DFT results

PBEsol run on AcCsS2 in R3m, (11-20) face, 6.6 Å thick layer finished: calculated minimum direct band gap = 2.123 eV
optB86b-vdW run on TaMg2N3 in Cmc21, (1 0 0) face, 5.1 Å thick layer (remark: doubtful: it includes the strain energy of another functional's geometry) finished: specific surface energy = 1.46 J m⁻²
r2SCAN run on Hf6N5 in C2/m finished: E_f = -1.74 eV per atom
rVV10 run on Pt3TaTeSe7 in Pm, sheet, 1 layer finished: density of electronic states g(E) within roughly 0.2 eV on either side of the Fermi level = 0.453 states/eV per atom
LDA run on epsilon-Al8Fe5 (remark: doubtful: it includes the strain energy of another functional's geometry) finished: E_f = -0.32 eV per atom
HSE06 run on ordered In0.2Ga0.6Al0.2Sb in P1, neutral Sb vacancy (next to 2 Ga and 2 In), 30-atom simulation cell, with respect to the elemental phases (remark: doubtful: it includes the strain energy of another functional's geometry) finished: formation energy = 2.75 eV
PBEsol run on NiCoFe3 in R3m, (11-20) face, 3.7 Å thick layer (remark: not the ground state) finished: specific surface energy = 2.69 J m⁻²
PET-OMat-S (machine-learned potential) run on SnAg2Te3 in Fdd2, (0 1 0) face, 13.5 Å thick layer finished: specific surface energy = 0.25 J m⁻²
r²SCAN+SOC run on Ta2YN4 in Cmcm, neutral C at an interstitial site, 42-atom simulation cell, with respect to the elemental phases (remark: doubtful: it includes the strain energy of another functional's geometry) finished: formation energy = 2.67 eV
r2SCAN run on GeCSi6 in Cmm2 finished: density of electronic states g(E) within roughly 0.4 eV on either side of the Fermi level = 0.055 states/eV per atom
B3LYP run on Mg2TeCl2 in R-3m finished: calculated largest eigenvalue gap in the neighborhood of the Fermi level = 2.490 eV, calculated ε(lowest unoccupied) − ε(highest occupied) = 2.490 eV
PBEsol run on CuTe2Se2 in P-1, neutral Se-on-Te antisite, 30-atom simulation cell, with respect to the elemental phases finished: formation energy = 0.06 eV
rMS-RPBEl run on PbLaO2Cl in P21/m, substitutional Ba on the La site, 1 of 6 replaced finished: total spin magnetic moment of the cell = 0.999 Bohr magnetons, maximum atom-resolved spin moment = 0.206 Bohr magnetons
PBEsol run on PtBa6As2 in C2/m finished: shortest interatomic distance = 3.067 Å
HSE06 run on Zn2MgO3 in P-3m1, (11-20) face, 9.0 Å thick layer finished: calculated minimum direct band gap = 2.316 eV [experimental value: Zn2MgO3 (alloy, P63mc): band gap = 3.99 eV (film, optical transmission)]
r²SCAN+rVV10 run on FeMn3Hf2 in P63/mmc, (10-10) face, 12.5 Å thick layer finished: work function φ = 3.97 eV
HISS run on TaZr4C4 in I4/m, (1 0 0) face, 3.6 Å thick layer finished: calculated band gap E_g = 0.00 eV
SOGGA run on In2ZrCl6 in C2/m, (001) surface, 11.5 Å film (remark: doubtful: it includes the strain energy of another functional's geometry) finished: specific surface energy = 0.02 J m⁻²
TM run on PtSi2 in Pnnm, (1 1 0) face, 12.3 Å thick layer finished: density of electronic states g(E) within roughly 0.2 eV on either side of the Fermi level = 0.292 states/eV per atom
PBEsol run on Ni5Pd in P-3m1, substitutional Pt on the Ni site (site 3 of 3), 20% Pt doping finished: unit cell dimension a = 2.608 Å, c lattice constant = 12.39 Å, average distance from the impurity site to the 12 nearest atoms = 2.667 Å, relative change in volume per atom = 8.205 %
PBEsol run on ZnNi2Sc in P4/mmm, neutral Zn-on-Ni antisite, 32 atoms/cell finished: density of electronic states g(E) within roughly 0.4 eV on either side of the Fermi level = 0.464 states/eV per atom
HSE12s run on SnAg in I4/m, (1 0 0) face, 10.6 Å thick layer finished: density of electronic states g(E) within roughly 0.2 eV on either side of the Fermi level = 0.410 states/eV per atom
LDA run on MnFe2Ge in F-43m (remark: doubtful: it includes the strain energy of another functional's geometry) finished: E_f = -0.11 eV per atom
HSE06 run on Mg2PN3 in Cmc21, substitutional As on the P site, 25% As doping finished: unit cell dimension a = 9.764 Å, lattice parameter b = 5.666 Å, c lattice constant = 4.788 Å, average distance from the impurity site to the 4 nearest atoms = 1.776 Å, relative change in volume per atom = 2.704 %
PET-OMAD-S+D3(BJ) (machine-learned potential) run on Al2Te2BrI in Cm, Bi substituting for Te (site 1 of 2), 1 in 12 finished: substitution energy = 1.65 eV
LDA run on SrPbSn2O6 in Imm2, neutral Sn vacancy, 30-atom cell, from the pure elements (remark: doubtful: it includes the strain energy of another functional's geometry) finished: formation energy = 6.89 eV
HSE06 run on IrSc6O12 in R-3, neutral O vacancy (3-fold site), 38 atoms/cell finished: calculated largest eigenvalue gap in the neighborhood of the Fermi level = 1.776 eV, calculated ε(lowest unoccupied) − ε(highest occupied) = 1.776 eV, total spin magnetic moment of the cell = 4 Bohr magnetons, maximum atom-resolved spin moment = 1.052 Bohr magnetons
HSE06 run on Co2MoTi3, slab model of the (101) surface, ~9 Å thick ({310} of the parent cubic lattice), outermost Co replaced by Rh finished: magnetic moment = 0.25 μ_B/atom
PBEsol run on VWSi4 in P4/mmm, (110) surface, 9.0 Å film finished: specific surface energy = 2.46 J m⁻²
r2SCAN run on TlIn4I5 in Immm, neutral I vacancy (site 1 of 3), 30-atom cell, from the pure elements finished: formation energy = 2.82 eV
PET-MAD-S 1.6+D3(BJ) (machine-learned potential) run on CdFrP in P4/nmm finished: polycrystalline shear modulus in the Voigt-Reuss-Hill approximation = 16.34 GPa, Young's modulus (Voigt–Reuss–Hill average) = 41.91 GPa, single-crystal elastic constant C11 = 55.56 GPa, single-crystal elastic constant C12 = 12.10 GPa, single-crystal elastic constant C13 = 24.41 GPa, single-crystal elastic constant C33 = 58.11 GPa
r2SCAN run on Al2Mo5Ti in P-4m2, substitutional Zn on the Al site, 25% Zn doping finished: density of electronic states g(E) within roughly 0.4 eV on either side of the Fermi level = 0.721 states/eV per atom